{"formula": "monoclinic Nb₃Sc₂C₄", "sg": "C2/m, monoclinic", "xc": "MS1", "remark": "doubtful: it includes the strain energy of another functional's geometry", "formation energy [eV/atom]": -0.65}
{"formula": "(100)-oriented orthorhombic ZnCdSSe surface", "sg": "Pmn2₁, orthorhombic", "case": "slab thickness = 6.1 Å", "xc": "HISS", "calculated band gap [eV]": 3.44, "observed": "Cd0.5Zn0.5S0.5Se0.5 (wurtzite, P63mc): band gap = 2.45 eV (film, 300 K, optical transmission)"}
{"formula": "tetragonal AgRaSF", "sg": "P4/nmm, tetragonal", "xc": "DFT-r2SCAN", "volume [Å³/atom]": 22.4}
{"formula": "(010)-oriented orthorhombic Zr₃S surface", "sg": "Cmcm, orthorhombic", "case": "slab thickness = 10.0 Å", "xc": "DFT-HSE06", "calculated band gap [eV]": 0.00}
{"formula": "CsRbS2", "sg": "Imm2", "case": "neutral Rb vacancy, 32-atom cell", "xc": "DFT-HSE06", "calculated widest gap near the Fermi level [eV]": 2.529, "net spin moment of the cell [μB]": 1, "largest spin moment on one atom [μB]": 0.084}
{"formula": "orthorhombic Hg₂SeTe", "sg": "Fdd2, orthorhombic", "xc": "Stillinger-Weber (force field)", "volume [Å³/atom]": 30.8}
{"formula": "GdRu3B2", "sg": "P6/mmm", "case": "neutral Gd vacancy, 36-atom cell, from the pure elements", "xc": "SevenNet-0 (machine-learned potential)", "formation energy [eV]": 2.71}
{"formula": "triclinic AlW₃O₈", "sg": "P1̄, triclinic", "case": "S-on-O substitution (S_O) (site 2 of 8), 1 out of 32", "xc": "mBEEF", "density of states within about 0.4 eV of the Fermi level [states/eV per atom]": 0.296}
{"formula": "orthorhombic Sc₂S₃", "sg": "Fddd, orthorhombic", "case": "Si-on-S substitution (Si_S) (site 2 of 2), 1 out of 24", "xc": "DSH", "calculated widest gap near the Fermi level [eV]": 1.313, "calculated gap between filled and empty levels [eV]": 1.313, "net spin moment of the cell [μB]": 2, "largest spin moment on one atom [μB]": 0.434, "observed": "undoped Sc2S3 (Fddd): band gap = 2.8 eV"}
{"formula": "trigonal In₃Pt₂RhMg₃", "sg": "P31m, trigonal", "xc": "DFT-PBEsol", "density of states within about 0.4 eV of the Fermi level [states/eV per atom]": 0.433}
{"formula": "orthorhombic Al₆PAs₅", "sg": "C222, orthorhombic", "case": "Ga-on-Al substitution (Ga_Al) (next to 3 As and 1 P), 1 out of 12", "xc": "DFT-r2SCAN", "lattice constant a [Å]": 5.646, "lattice constant b [Å]": 16.91, "lattice constant c [Å]": 5.646, "mean distance from the doped site to its 4 nearest neighbours [Å]": 2.441, "change in volume per atom [%]": -0.051}
{"formula": "rhombohedral InCu₂Ba", "sg": "R3̄m, rhombohedral", "xc": "r2SCAN+SOC", "density of states within about 0.2 eV of the Fermi level [states/eV per atom]": 0.539, "mean Fermi velocity [10⁵ m/s]": 5.501}
{"formula": "tetragonal Sr₂HFCl₂", "sg": "P4̄m2, tetragonal", "xc": "DFT-HSE06", "calculated widest gap near the Fermi level [eV]": 5.592, "calculated gap between filled and empty levels [eV]": 5.592}
{"formula": "monoclinic ZrHfS₃Se", "sg": "C2/m, monoclinic", "case": "two-dimensional (2D) nanosheet, layer count 1", "xc": "HSE06+D3", "electron affinity [eV]": 5.08}
{"formula": "trigonal HgCd₇S₆Se₂", "sg": "P3m1, trigonal", "case": "Bi-on-Se substitution (Bi_Se) (next to 4 Cd), 1 out of 6", "xc": "GAM", "remark": "doubtful: the moment doesn't fit the electron count, so bands are partly filled on this k-mesh", "net spin moment of the cell [μB]": 0.751, "largest spin moment on one atom [μB]": 0.213}
{"formula": "monoclinic HfAg₂S₂Te", "sg": "C2/m, monoclinic", "xc": "DFT-PBEsol", "volume [Å³/atom]": 24.4}
{"formula": "triclinic Cu₂C₃S₃", "sg": "P1̄, triclinic", "case": "Cd-on-Cu substitution (Cd_Cu) (site 3 of 3), 1 out of 8", "xc": "DFT-HSE06", "remark": "doubtful: it includes the strain energy of another functional's geometry", "substitution energy [eV]": -0.39}
{"formula": "monoclinic Al₄Ga₃InAs₈", "sg": "Pm, monoclinic", "xc": "DFT-r2SCAN", "lattice constant a [Å]": 6.986, "lattice constant b [Å]": 4.041, "lattice constant c [Å]": 13.31}
{"formula": "In4GaAlP6", "sg": "P3m1", "xc": "DFT (LDA)", "calculated widest gap near the Fermi level [eV]": 0.599, "calculated gap between filled and empty levels [eV]": 0.599}
{"formula": "tetragonal Sn₂ZnMgAs₄", "sg": "I4̄, tetragonal", "case": "In-on-Mg substitution (In_Mg), 1 out of 5", "xc": "MS0", "remark": "doubtful: it includes the strain energy of another functional's geometry", "substitution energy [eV]": 1.32}
{"formula": "cubic Ag₅La", "sg": "F4̄3m, cubic", "case": "neutral interstitial B (Bᵢ), La-rich limit, 24-atom supercell", "xc": "DFT (LDA)", "remark": "doubtful: it includes the strain energy of another functional's geometry", "formation energy [eV]": 1.62}
{"formula": "Hg5SSeTe3", "sg": "Cm", "case": "As substituting for Te (site 3 of 3), 1 in 9", "xc": "DFT-r2SCAN", "remark": "doubtful: it includes the strain energy of another functional's geometry", "substitution energy [eV]": 0.88}
{"formula": "K2TiBrCl5", "sg": "I4mm", "xc": "DFT-HSE06", "calculated band gap [eV]": 3.15}
{"formula": "tetragonal Sn₄InPd₃Sr₂", "sg": "P4̄m2, tetragonal", "case": "neutral Sn monovacancy (V_Sn) (site 3 of 3), 30-atom supercell", "xc": "DFT-r2SCAN", "mean outward shift of the defect site's first shell of neighbours [Å]": -0.214, "largest shift of a host atom [Å]": 0.755}